Calculated properties

* Ga3O6Rh (#11), (100) surface: the study of a molecule's splitting in DFT (r²SCAN, on a path from the gas that only a learned potential relaxed) (remark: on (100)) dissociative adsorption barrier of gas-phase H2O with the functional used in this calculation 0.00 eV
* Ge4Mo7Si12Ta (#123): r²SCAN formation enthalpy -0.36 eV atom⁻¹
* Be2Te3Zn (#36): r²SCAN+rVV10 cell volume per atom 24.1 Å³/atom
* NiAs-type MgTe: HSE theoretical lowest direct bandgap 2.72 eV [observed: MgTe (F-43m): band gap 3.6 eV]
* Hf2Lu2O7 (#8): HSE theoretical lowest direct bandgap 5.39 eV, theoretical fundamental gap including spin–orbit effects 5.38 eV, density ρ 9.97 g/cc, energy relative to the most stable decomposition products 41 meV per atom [observed: Hf2Lu2O7 (disordered fluorite, Fm-3m): density 9.4 g/cm³ (approximate value)]
* Ge3Ir2Te3 (#148): r²SCAN shear elastic modulus 70 GPa, elastic modulus 172 GPa
* BiIn3(BO3)4 (R-3c): r²SCAN cell volume per atom 11.1 Å³/atom
* Lu2Mo3O12 (#15): r²SCAN net magnetic moment μ 0.00 μ_B/atom
* O2Sr (#15): r²SCAN formation enthalpy -2.09 eV atom⁻¹ [observed: O2Sr (I4/mmm): formation enthalpy -633.4 kJ/mol (298 K)]
* Cd2(CO3)F2 (Pbcn): HSE theoretical lowest direct bandgap 4.14 eV
* NiO8Ti3 (#65): r²SCAN+U formation enthalpy -2.58 eV atom⁻¹
* PtTe (R-3m): r²SCAN+D4 net magnetic moment μ 0.00 μ_B/atom
* ordered GeTe0.5Se0.5 (#10): r²SCAN formation enthalpy -0.14 eV atom⁻¹
* N2TaY (#62), helium in an interstitial position: r²SCAN binding energy of a single interstitial He atom -3.09 eV, change in cell volume induced by one extra helium atom 5.1 Å³, ΔM_tot of the cell on adding one He atom 0.00 Bohr magnetons
* Li2Ca9Sn3O4 (Cmmm), (041) surface: r²SCAN+rVV10 surface energy per unit area 1.04 J/m^2
* β-C2NiO4: r²SCAN+U bulk modulus B 69 GPa